Simulation summary

According to DFT-PBE, LiNiVO$_{4}$ (space group Imma, #74) has a volume of 10.0 Å³ per atom.

At the DFT-r2SCAN level, Mn2CoNi (space group Fm-3m) shows a volume of 12.0 Å³ per atom.

According to DFT-r2SCAN, TlCdF$_{3}$ (space group P4mm, #99) has a volume of 17.2 Å³ per atom.

At the r2SCAN+rVV10 level, RaSrLaI$_{7}$ (space group C2/m, #12) shows a volume of 74.6 Å³ per atom.

According to DFT-r2SCAN, LiTa(BO$_{3}$)$_{2}$ (space group R-3, #148) has a volume of 9.8 Å³ per atom.

According to r2SCAN+rVV10, Li$_{2}$SrAs$_{2}$ (space group P2$_{1}$/m, #11) has a volume of 20.4 Å³ per atom.

At the r2SCAN+U+rVV10 level, TlMnO(OH)$_{3}$ (space group C2, #5) shows a volume of 10.2 Å³ per atom.

According to DFT-r2SCAN, Mo$_{2}$ZnN (space group P-6m2, #187) has a volume of 12.6 Å³ per atom.

At the DFT-r2SCAN level, Si$_{3}$O$_{4}$F$_{4}$ (space group I-42d, #122) shows a volume of 48.2 Å³ per atom.

According to DFT-PBE, YPt$_{4}$Zn$_{8}$ (space group I4/mmm, #139) has a volume of 16.3 Å³ per atom.

According to DFT-r2SCAN, Na$_{6}$Si$_{2}$O$_{7}$ (space group C2, #5) has a volume of 12.7 Å³ per atom.

Measurements on MgH2 (P42/mnm) find a volume of 10.27 Å³/atom (diffraction). At the DFT-r2SCAN level, MgH2 (space group Fm-3m) shows a volume of 8.8 Å³ per atom.

At the r2SCAN+rVV10 level, Rb$_{2}$GeTeO$_{6}$ (space group P-31c, #163) shows a volume of 15.2 Å³ per atom.

At the DFT-r2SCAN level, Pb2Fe(CN)6 (space group P-3) shows a volume of 16.2 Å³ per atom.

According to DFT-r2SCAN, CaMg$_{3}$CdTe$_{5}$ (space group R3m, #160) has a volume of 36.0 Å³ per atom.

When NaFeO2 (Pna21) is measured, the volume is 13.60 Å³/atom (diffraction). According to r2SCAN+U, NaFeO$_{2}$ (space group P3$_{1}$21, #152) has a volume of 13.3 Å³ per atom.

When ZrNi2Si2 (I4/mmm) is measured, the volume is 13.61 Å³/atom (diffraction). At the DFT-r2SCAN level, ZrNi$_{2}$Si$_{2}$ (space group I4/mmm, #139) shows a volume of 13.6 Å³ per atom.

At the r2SCANh level, Zn$_{3}$GaAlSe$_{6}$ (space group R3, #146) shows a volume of 23.9 Å³ per atom.

Experiment gives HgTe (F-43m) a volume of 33.70 Å³/atom (diffraction). According to DFT-r2SCAN, HgTe (space group Pnma, #62) has a volume of 35.2 Å³ per atom.

According to DFT-r2SCAN, CuFe3O6 (space group P21) has a volume of 9.9 Å³ per atom.

According to r2SCAN+rVV10, GaIr3Se5 (space group P21) (no spin) has a volume of 18.6 Å³ per atom.

According to DFT-r2SCAN, CaFeO(BO$_{3}$) (space group Pm, #6) has a volume of 11.2 Å³ per atom.

At the DFT-r2SCAN level, LaRhAgSn$_{2}$ (space group P4/nmm, #129) shows a volume of 23.2 Å³ per atom.

At the DFT-r2SCAN level, Fe$_{2}$VO$_{4}$ (space group R3m, #160) shows a volume of 10.5 Å³ per atom.

According to vdW-DF-cx, SbAsP2Se6 (space group Cm) (no spin) has a volume of 23.4 Å³ per atom.

At the DFT-r2SCAN level, Ba$_{2}$Si$_{5}$N$_{8}$ (space group R3m, #160) shows a volume of 13.4 Å³ per atom.

At the r2SCAN+rVV10 level, Co2PtS3 (space group P-4m2) shows a volume of 17.8 Å³ per atom.

At the r2SCAN+U+rVV10 level, Tl$_{3}$CrBrCl$_{4}$ (space group C2/c, #15) shows a volume of 27.4 Å³ per atom.

At the r2SCAN+rVV10 level, Ta3Re2S (space group P4/nmm) shows a volume of 16.2 Å³ per atom.

According to DFT-r2SCAN, SrPt$_{3}$Zn$_{2}$ (space group P6/mmm, #191) has a volume of 18.1 Å³ per atom.

Measurements on Ag2O (Pn-3m) find a volume of 17.50 Å³/atom (diffraction). According to DFT-PBE, Ag$_{2}$O (space group I4$_{1}$/amd, #141) has a volume of 15.7 Å³ per atom.

According to r2SCAN+D4, S$_{3}$O$_{4}$Cl$_{6}$ (space group C2, #5) has a volume of 22.7 Å³ per atom.